DFT results

Ti₂PdSi₂ (P4/mbm), (100) surface, 9.3 Å film by r2SCAN+SOC => density of states within about 0.2 eV of the Fermi level 0.759 states/eV per atom
CsYbS₂ (R3̄m), (112̄0) surface, 4.0 Å film by r2SCAN meta-GGA (remark: 4f levels left out) => calculated band gap 3.44 eV
hexagonal tungsten silicide (P6₂22) by HSE06 hybrid DFT => calculated widest gap near the Fermi level 0.444 eV, calculated gap between filled and empty levels 0.444 eV [observed: WSi2 (hexagonal, P6222): band gap 0.4 eV (film, thermal gap from intrinsic region above 800 K, metastable phase, sheet resistivity vs temperature)]
MgTaRuCo (F4̄3m), Co_Mg (q = 0), 32-atom cell by PBEsol+SOC => density of states within about 0.4 eV of the Fermi level 0.462 states/eV per atom, net spin moment of the cell 2.898 μB, largest spin moment on one atom 1.719 μB, largest orbital moment on one atom, in size 0.143 μB
V₆IrAl (Pm3̄), Hᵢ (q = 0), 32-atom cell by MS-PBEl => density of states within about 0.4 eV of the Fermi level 0.865 states/eV per atom
BaFe2P2O8 (R-3) by HSE06 hybrid DFT => largest spin moment on one atom 3.687 μB [observed: ordered moment 5 μB (for Fe, powder neutron diffraction)]
SrWGaO₅ (C2/c), (110) surface, 10.3 Å film by HISS (remark: doubtful: it includes the strain energy of another functional's geometry) => surface energy 0.77 J/m²
MgNb₂Ir₃ (P4/mmm), (110) surface, 4.1 Å film by HSE06 hybrid DFT => work function 4.28 eV
Pt3CuAl6 (P3m1) by r2SCAN meta-GGA => lattice constant a 4.205 Å, lattice constant c 10.25 Å, density 8.580 g/cm³, mean distance to the nearest neighbour 2.498 Å, shortest distance between two atoms 2.456 Å
YPd₇Si₂ (I4/mmm), (100) surface, 6.0 Å film by SevenNet-l3i5 (machine-learned potential) => surface energy 1.31 J/m²
HfTa2Nb2, (0001) film, about 10 Å thick (on the ordered crystal's own axes), with V for the outermost Ta by r2SCAN meta-GGA => calculated band gap 0.00 eV
YScNb₂O₈ (I4̄) by GGA-PBEsol => formation energy -3.22 eV per atom
Pt₅Zn₄Ga (P4/mmm), (101) surface, 8.4 Å film by r2SCAN meta-GGA (remark: doubtful: the cells may differ in a second way, such as a distortion that only some of them made, so their differences needn't come from the stated change) => density of states within about 0.2 eV of the Fermi level 0.274 states/eV per atom
β-K2SO4-type dibarium silicate, Sb_Si, 1 in 4 by MS-PBEl (remark: doubtful: it includes the strain energy of another functional's geometry) => substitution energy 6.45 eV
AuIn4Sb (R-3m), (11-20) surface, 6.9 Å film by r2SCAN meta-GGA => mean distance to the nearest neighbour 2.907 Å, distance between the film's outermost nuclei 5.381 Å, shortest distance between two atoms 2.792 Å
TiNb₂C₂ (C2/c), Ag_Ti, 1 in 6 by HSE06 hybrid DFT => substitution energy 4.59 eV
Mg₂NbRh₄In (P4/mmm), Ga_In, 1 in 4 by r2SCAN+SOC => density of states within about 0.4 eV of the Fermi level 0.305 states/eV per atom
Ti₂WCuAl₈ (Amm2), Fe_Al (next to 8 Al, 1 Cu, 2 Ti and 1 W), 1 in 24 by GGA-PBEsol => substitution energy -0.07 eV
RhPt₃Sb₈ (R3̄), Vac_Sb (q = 0) (next to 3 Pt and 1 Sb), 24-atom cell by WC => density of states within about 0.4 eV of the Fermi level 0.449 states/eV per atom
LaAgS₂O₈ (P3̄m1) by SevenNet-0 (machine-learned potential) => elastic constant C44 1.64 GPa, Poisson's ratio (Hill average) 0.445
K₂Rh₂SeS₃ (Cm) by HSE06 hybrid DFT => volume 20.8 Å³ per atom
Nb₄Co₅Sb₅ (I4̄), Ti_Nb, 1 in 8 by HSE06 hybrid DFT => calculated gap between filled and empty levels 0.000 eV
Zr₃Pt₂NiGe₃ (Imm2) by PBEsol+DMFT => largest lasting moment of a d shell in the paramagnet 0.011 μB, largest instantaneous moment of a d shell 1.020 μB
Ti₂CoNiSi₂ (Pmc2₁), (010) surface, 6.9 Å film by HSE06 hybrid DFT => work function 3.84 eV
Ga₃Al₂P₄Sb (Imm2) by GGA-PBEsol => bulk modulus 77 GPa
Ta4Cr9 (R-3m), neutral Ta vacancy (16-fold site), 52-atom cell by HSE06 hybrid DFT => density of states within about 0.4 eV of the Fermi level 0.568 states/eV per atom
Ta₈Nb₃ (C2/m), (100) surface, 7.7 Å film by HSE06 hybrid DFT => calculated band gap 0.00 eV
V₃Ag₂ (I4/mmm), (110) surface, 8.5 Å film by GGA-PBEsol => work function 4.50 eV
Fe₃AlGe (R3̄m), (101̄1) surface, 4.2 Å film by HSE06 hybrid DFT => density of states within about 0.2 eV of the Fermi level 0.280 states/eV per atom, spin polarisation near the Fermi level 27.66 %, largest spin moment on one atom 2.897 μB
Mg2Pd3Zn4 (C2/m) by r2SCAN meta-GGA => formation energy -0.48 eV per atom
ordered Sn₀.₀₆₂₅Si₀.₉₃₇₅ (P3m1), Vac_Si (q = 0) (site 11 of 15), 64-atom cell, Sn-rich by r2SCAN meta-GGA (remark: doubtful: the cells may differ in a second way, such as a distortion that only some of them made, so their differences needn't come from the stated change) => formation energy 3.01 eV
Cd₃ZnSTe₃ (R3m), (112̄0) surface, 4.4 Å film by HSE12 => calculated band gap 3.18 eV